Simulation summary

According to PBEsol+D3(BJ)-ATM, Rh (rhodium) has a density of states within about 0.4 eV of the Fermi energy of 1.303 states/eV per atom, a G_Hill of 186.7 GPa, a Hill-averaged Young's modulus of 467.9 GPa, an elastic constant C11 of 502.2 GPa, an elastic constant C12 of 222.6 GPa and an elastic constant C44 of 226.6 GPa. In the lab, it shows a shear modulus of 148.9 GPa (polycrystal, 293 K), a Young's modulus of 379 GPa (fcc, 293 K), a C11 of 412.6 GPa (single crystal, 300 K), a C12 of 194 GPa (fcc, 300 K) and a C44 of 184 GPa (fcc, 300 K). At the GGA-PBE level, a (101̄0)-oriented surface of CaGa₂ [P6₃/mmc, no. 194] (3.9 Å film) shows a density of states within about 0.2 eV of the Fermi energy of 0.718 states/eV per atom.